With PBE, we obtain for orthorhombic Ni2SiGe (Pmc2_1) a volume per atom of 13.0 Å³ per atom.

Calculations on hexagonal Cr2CN (P-6m2) ((10-10) in-plane biaxial strain of -1.2%) with PBEsol yield a volume per atom of 7.8 Å³ per atom.

Calculations on hexagonal ScAuGe (P6_3mc) with PET-MAD-S 1.6 (machine-learned potential) yield a volume per atom of 18.7 Å³ per atom. Experiment gives it a volume of 18.34 Å³/atom (diffraction).

Calculations on rhombohedral LaYAl2O6 (R32) with SevenNet-0+D3(BJ) (machine-learned potential) yield a volume per atom of 10.6 Å³ per atom.

With PET-OMAD-S (machine-learned potential), we obtain for trigonal CdZnSSe (P3m1) (2 GPa) a volume per atom of 22.8 Å³ per atom.

Calculations on InGa3N4 (P3m1) with PET-OMat-S (machine-learned potential) yield a volume per atom of 12.8 Å³ per atom.

With PBE+D3(BJ), we obtain for monoclinic MoReS4 (Pm) (uniaxial [100] strain of -0.5%) a volume per atom of 17.0 Å³ per atom.

Calculations on rhombohedral Co2P2S3Se3 (R3) with r²SCAN+rVV10 yield a volume per atom of 19.0 Å³ per atom.

Calculations on cubic LuRu3C (Pm-3m) ((110) in-plane biaxial strain of -1.2%) with PBEsol yield a volume per atom of 13.4 Å³ per atom.

Calculations on rhombohedral Cr2VWMn4 (R-3m) ((0001) in-plane biaxial strain of +2.25%) with PET-OMAD-S (machine-learned potential) yield a volume per atom of 11.7 Å³ per atom.

Calculations on trigonal Mg3S2Se (P-3m1) ((11-20) in-plane biaxial strain of -2%) with LDA yield a volume per atom of 17.3 Å³ per atom.

Calculations on Mg2Zn3O5 (I-4m2) (at 3 GPa) with MACE-MPA-0+D3(BJ) (machine-learned potential) yield a volume per atom of 11.8 Å³ per atom.

Calculations on rhombohedral Mn2PCl (R3m) with PET-OMat-S (machine-learned potential) (remark: doubtful: it relaxed to a cell whose proportions differ from the given one's by over 8%) yield a volume per atom of 16.9 Å³ per atom.

With MACE-MPA-0 (machine-learned potential), we obtain for orthorhombic AsTaTe4 (Cmmm) (1 GPa) a volume per atom of 29.8 Å³ per atom.

With PBEsol, we obtain for trigonal W2MoO9 (P-3m1) (uniaxial [0001] strain of +3%) a volume per atom of 13.8 Å³ per atom.

Calculations on rhombohedral Li3ZnSn (R3m) (uniaxial [0001] strain of +3.6%) with PBE yield a volume per atom of 17.6 Å³ per atom.

With MACE-MPA-0 (machine-learned potential), we obtain for trigonal Cu2CdSnO4 (P-3m1) ((10-10) in-plane biaxial strain of +0.5%) a volume per atom of 15.0 Å³ per atom.

Calculations on rock-salt CdTe (Fm-3m) (-1.5% uniaxial strain along [110]) with r2SCAN yield a volume per atom of 28.0 Å³ per atom. In the lab, unstrained CdTe (F-43m) shows a volume of 34.01 Å³/atom (diffraction).

With PBE, we obtain for CoGa4 (Im-3m) a volume per atom of 17.4 Å³ per atom.

Calculations on Li2RhAl (F-43m) with PBEsol yield a volume per atom of 13.1 Å³ per atom. In the lab, it shows a volume of 13.57 Å³/atom (diffraction).

With PBEsol, we obtain for trigonal Ta6CN2 (P312) a volume per atom of 13.2 Å³ per atom.

Calculations on cubic NaLi2Sb (Fm-3m) with SCAN yield a volume per atom of 19.7 Å³ per atom.

Calculations on tetragonal Th2Ag (I4/mcm) with r2SCAN yield a volume per atom of 28.0 Å³ per atom. When Th2Ag (I4/mcm) is measured, the volume is 28.06 Å³/atom (diffraction).

Calculations on wurtzite SiC ((10-10) in-plane biaxial strain of -0.8%) with PBE+D3 yield a volume per atom of 10.3 Å³ per atom. In experiments on unstrained SiC (P63mc), the volume is 10.34 Å³/atom (diffraction).